Calculated properties

Formula & Space group & Functional & Volume [Å³ per atom] & experimental value \\
\hline
SnO₂ & P3₂21 & LDA & 15 & SnO2 (P42/mnm): volume = 11.92 Å³/atom (diffraction) \\
Na₂VI₃F & Immm & HSE06 & 29 & - \\
In5P3As2 & C2 & HSE06 & 27 & - \\
Au₅Si & P-62m & HSE06 & 17 & - \\
H₂ScBr₅ & P1 & r2SCAN+D3(BJ) & 26 & - \\
Cu3As & P6322 & HSE06 & 15 & Cu3As (P-3c1): volume = 13.48 Å³/atom (diffraction) \\
Cs3H2I & P-3m1 & r2SCAN+rVV10 & 39 & - \\
In₃AlAs₄ & Pmm2 & PET-OMat-S (machine-learned potential) & 28 & - \\